First-principles data

1. InGa2P3 [P63mc], neutral P vacancy (next to 1 Ga and 3 In), 36-atom cell, from the pure elements: r²SCAN+D3(BJ) (remark: doubtful: it includes the strain energy of another functional's geometry) formation energy 2.5 eV
2. (111)-oriented C surface [Fd-3m], 8.2 Å layer with hydrogen surface passivation: hybrid DFT (HSE06) ionization energy 4.3 eV
3. Sn₂SiGe₃ [P3m1], aluminum substituting for tin (next to 3 Ge and 1 Si), 1 out of 8: rev-vdW-DF2 (remark: doubtful: it includes the strain energy of another functional's geometry) substitution energy -0.2 eV
4. MnOF [Pnma], sheet, 1 layer: rev-vdW-DF2 formation energy -2.0 eV/atom
5. (100)-oriented SiC surface [C2/m], slab thickness = 5.0 Å: r²SCAN+D3(BJ) surface energy 2.1 J/m2; vs experimental value: SiC (phase not stated): mean surface energy 2.8 J/m² (ceramic)
6. (110)-oriented anatase IrO₂ surface [I4₁/amd], slab thickness = 8.2 Å: DFT-PBEsol surface energy 1.7 J/m2
7. PbSb2O6 [P-31m], (11-20) surface, 8.1 Å film: HSE06@PBE electron affinity 4.7 eV
8. (0001)-oriented trigonal Te surface [P3₁21], slab thickness = 10.0 Å: DFT (r2SCAN) surface energy 0.4 J/m2
9. hafnium tin selenide Hf₃SnSe₈ [P-3m1]: DFT-PBEsol (remark: doubtful: it includes the strain energy of another functional's geometry) formation energy -1.0 eV/atom
10. ordered Sn₁.₅Si₁.₅N₄ [P-6], indium substituting for silicon, 1 out of 6: DFT (r2SCAN) lattice constant a 8.388 Å, lattice constant c 3.203 Å, mean distance from the doped site to its 4 nearest neighbours 2.082 Å, change in volume per atom 4.553 %
11. (100)-oriented orthorhombic LiGaS₂ surface, slab thickness = 6.5 Å: PBE0@PBE calculated smallest direct gap 4.335 eV; vs experimental value: LiGaS2 (Pna21): optical gap 4.02 eV (at 80 K, from a Tauc plot of absorption, on a single crystal)
12. PtPdNi2Si4 [Pm]: PET-OMat-S (machine-learned potential) volume 14 Å³/atom
13. Sn3Ge3Si4 [Cm], neutral Sn-on-Ge antisite (next to 1 Si and 3 Sn), 30-atom cell, from the pure elements: MACE-MPA-0 (machine-learned potential) formation energy 0.4 eV
14. (010)-oriented ordered Si₁.₅Ge₀.₅C surface [Cc], slab thickness = 10.1 Å: PET-OMat-S (machine-learned potential) surface energy 1.3 J/m2
15. Ga5AlAs6 [Pm], neutral Li interstitial, 24-atom cell, from the pure elements: PET-OMat-S (machine-learned potential) formation energy -0.3 eV
16. CaMnSi [P4/nmm], (100) surface, 9.8 Å film: DFT-PBE net magnetic moment 0.8 μB/atom
17. (11-20)-oriented ordered GaP₀.₂As₀.₄Sb₀.₄ surface [R3m], slab thickness = 4.1 Å: LAK ionization energy 5.3 eV
18. TaNbCN [P3m1], neutral carbon self-interstitial, 36-atom simulation cell, with respect to the elemental phases: MACE-MPA-0 (machine-learned potential) formation energy 2.0 eV
19. HfB2 [Cmmm]: RPBE density of states within about 0.4 eV of the Fermi level 0.092 states/eV per atom
20. SeS [P4/mmm], (001) surface, 11.0 Å film: vdW-DF2 density of states within about 0.2 eV of the Fermi level 0.434 states/eV per atom
21. intermetallic Ti₂Fe₃Ga [P6₃/mmc]: DFT (LDA) density of states within about 0.4 eV of the Fermi level 0.848 states/eV per atom, spin polarisation near the Fermi level 8.12 %, largest spin moment on one atom 1.430 μB
22. Pt2GeSi [Pmma]: DFT-PBE density of states within about 0.2 eV of the Fermi level 0.183 states/eV per atom
23. (100)-oriented ordered In₀.₆Ga₀.₄P₀.₆As₀.₄ surface [Imm2], slab thickness = 8.3 Å: RPBE ionization energy 4.9 eV
24. cadmium fluoride CdF₂, slab cut parallel to the (111) plane, thickness ~10 Å, Cl replacing the outermost F atoms: HSE06@PBE ionization energy 9.2 eV